Calculated properties

rhombohedral CdSn2As2 in R-3m by optB86b-vdW → density of states within about 0.2 eV of the Fermi level 0.291 states/eV per atom
CuSc2InN in P4/mmm by PBEsol → phonon-limited resistivity at 300 K 21.9 μΩ cm
BaIn2S2Se2 in Cccm by LAK → computed band gap 2.82 eV
orthorhombic NiAl in Imma by PBEsol → volume 11.9 Å³/atom; vs lab value: NiAl (Pm-3m): volume 11.96 Å³/atom (diffraction)
tetragonal Ba2SH2 in I4/mmm by N12 → hole mass (harmonic mean over directions) 1.754 m_e, shear modulus (Hill average) 14.82 GPa, Young's modulus (Hill average) 39.43 GPa, elastic constant C11 84.75 GPa, elastic constant C12 10.80 GPa
rhombohedral ordered ZrW0.5Mo1.5 in R-3m by r2SCAN → volume 18.3 Å³/atom
hexagonal Ti4GaSn in P-6m2 by HSE12s → volume 17.0 Å³/atom
tetragonal BeAg2GeS4 in I-4, [110]–[001] shear strain: +2.25% by r2SCAN+D3(BJ)-ATM → mean electronic relative permittivity 6.456, long-wavelength refractive index (mean over directions) 2.541
TaPdSi in P-62m, on the lattice of ZrPdSi by HSE06 → computed band gap 0.00 eV
Ba2TlTaO6 in Fm-3m by PBEsol → computed band gap 2.57 eV
tetragonal TaAu in P4/mmm, using the TaPt cell parameters by MS0 → computed band gap 0.00 eV
tetragonal CaPdNiP2 in I-4m2, [001] axis strained uniaxially by +3.6% by HSE06 → computed band gap 0.00 eV